How well do first-principles methods describe hexagonal Pr2O3?

Density. Calculations give 6.94 g/cm³ with r2SCAN+rVV10, 6.85 g/cm³ with r2SCAN and 7.161 g/cm³ with PBE. Experiment gives 7.07 g/cm³ (hexagonal) and 6.9 g/cm³ (hexagonal, 298 K).

Static dielectric constant. Calculations give 20.8 with r2SCAN. Measurements give 14.9 (hexagonal, bulk value).

Band gap. Calculations give 0.00 eV with LDA (VWN), 3.44 eV with r2SCAN+U, with Pr³⁺ and U = 5 eV, on the r2SCAN structure and 0.00 eV with PBE. Measurements give 3.9 eV (single crystal, optical absorption edge) and 3.8 eV (hexagonal).

Highest zone-center phonon (calculated without LO-TO splitting). Calculations give 455 cm⁻¹ with r2SCAN. Measurements give 413 cm⁻¹ (single crystal, Raman spectroscopy).